Computed values

| compound | space group | case | functional | remark | result | experimental value |
|---|---|---|---|---|---|---|
| rhombohedral Al₃GaO₆ | R3, No. 146 | uniaxial [112̄0] strain of -1% | GGA-PBEsol | - | volume 8.8 Å^3/atom | - |
| tetragonal CdVLu | I4mm, No. 107 | cell parameters taken from ScVCd | GGA-PBEsol | - | mean nearest-neighbour (NN) spacing 2.836 Å; average distance from the Lu site to its 12 nearest neighbors 2.985 Å | - |
| InGa3Se4 | Cm | - | PBE+D3 | - | electron band mass 0.10 mₑ | - |
| orthorhombic Al₂GaP₃ | Imm2, No. 44 | - | r2SCAN meta-GGA | doubtful | electron band mass 0.34 mₑ | - |
| rhombohedral Ge₂Si₃ | R3m, No. 160 | +1.2% (0001) biaxial strain | Tersoff (force field) | - | strain energy per atom 3.765 meV atom⁻¹; mean in-plane stress σ∥ (positive = tensile) 2.352 GPa | - |
| monoclinic SnTiZr₂S₈ | C2/m, No. 12 | (100) plane strained biaxially by +2.4%, remaining dimensions unchanged | DFT-LDA | - | strain energy per atom 7.573 meV atom⁻¹; mean in-plane stress σ∥ (positive = tensile) 2.297 GPa | - |
| TeSe5 | C2 | +1.5% biaxial strain in the (010) plane | GGA-PBEsol | - | lattice parameter a 12.83 Å; lattice constant b 4.011 Å; unit-cell parameter c 7.218 Å; ρ_calc 5.612 g cm⁻³; mean nearest-neighbour (NN) spacing 2.490 Å; d_min(Se–first shell) 2.444 Å | - |
| monoclinic HfZrGe₂Si₂ | C2, No. 5 | uniaxial [001] strain of -1.5% | PET-MAD-S 1.6 (machine-learned potential) | - | volume 17.0 Å^3/atom | - |
| rhombohedral TaAgO₃ | R3̄c, No. 167 | uniaxial [11̄00] strain of +4.5% | GGA-PBEsol | - | strain energy per atom 1.971 meV atom⁻¹; uniaxial stress (+ tensile, − compressive) 3.197 GPa | - |
| orthorhombic ZrAl₂PbO₆ | Imm2, No. 44 | - | GGA-PBEsol | - | calculated smallest direct gap 3.103 eV | - |
| hexagonal CaSi₂ | P6/mmm, No. 191 | cell parameters taken from BaSi₂ | GGA-PBEsol | - | mean nearest-neighbour (NN) spacing 2.728 Å; average distance from the Ca site to its 12 nearest neighbors 3.449 Å | - |
| LuAlO3 | I4/mcm | - | HSE06@PBE | - | calculated smallest direct gap 5.888 eV | - |
| hexagonal AlInO₃ | P6₃/mmc, No. 194 | - | MACE-MPA-0 (machine-learned potential) | without LO-TO splitting | highest optical phonon frequency at Γ 726 cm^-1 | - |
| trigonal Bi₄NiCr₃ | P3̄m1, No. 164 | cell parameters taken from Cr₃NiSb₄ | r2SCAN meta-GGA | - | magnetization M 1.32 μB/atom | - |
| WMo₃Te₈ | - | two-dimensional (2D) nanosheet | GGA-PBE | doubtful | E_form -0.23 eV per atom | - |
| trigonal NbTaC | P3m1, No. 156 | P3m1 site ordering, fraction of unlike pairs = 17% | PET-OMat-S (machine-learned potential) | - | E − E(P3m1 order, 33% unlike pairs) 2.124 meV atom⁻¹ | - |
| orthorhombic In₂PtSr | Cmcm, No. 63 | - | GGA-PBE | - | longest In–neighbour distance in the first coordination sphere 3.635 Å | - |
| monoclinic Pb₄SSeTe₂ | P2/m, No. 10 | - | GGA-PBE | - | lattice parameter a 7.764 Å; lattice constant b 4.482 Å; unit-cell parameter c 7.765 Å; ρ_calc 7.793 g cm⁻³; mean nearest-neighbour (NN) spacing 3.115 Å; β angle of the conventional unit cell 109.5 ° | - |
| GeSe | - | sheet | GGA-PBE | - | lowest Γ-point phonon frequency excluding acoustic modes (imaginary reported as negative) 72.98 cm^-1 | - |
| hexagonal MoWO₄ | P6̄m2, No. 187 | -1% (0001) biaxial strain | PBE+D3(BJ) | - | strain energy per atom 5.112 meV atom⁻¹; mean in-plane stress σ∥ (positive = tensile) -7.042 GPa | - |
| tetragonal Sn₂BePb₂Te₅ | P4mm, No. 99 | - | PET-MAD-S 1.6 (machine-learned potential) | - | E_form -0.04 eV per atom | - |
| cubic Zn₃As₂ | Ia3̄, No. 206 | -2% (001) biaxial strain | PET-OMat-S (machine-learned potential) | - | volume 20.8 Å^3/atom | unstrained Zn3As2 (Pn-3m): volume 19.61 Å³/atom (diffraction) |
| rhombohedral Ga₅In₂P₇ | R3m, No. 160 | uniaxial ε_[11̄00] = +4.5%, ε⊥ = 0 | GGA-PBEsol | - | harmonic mean of the directional hole effective masses 0.187 mₑ; strain energy per atom 17.85 meV atom⁻¹; uniaxial stress (+ tensile, − compressive) 5.822 GPa | - |
| tetragonal ScYB₂N₄ | P4/mmm, No. 123 | - | GGA-PBEsol | - | ρ_calc 4.117 g cm⁻³; mean nearest-neighbour (NN) spacing 1.879 Å; lattice parameter a 3.115 Å; unit-cell parameter c 8.793 Å; average distance from the B site to its 6 nearest neighbors 2.205 Å | - |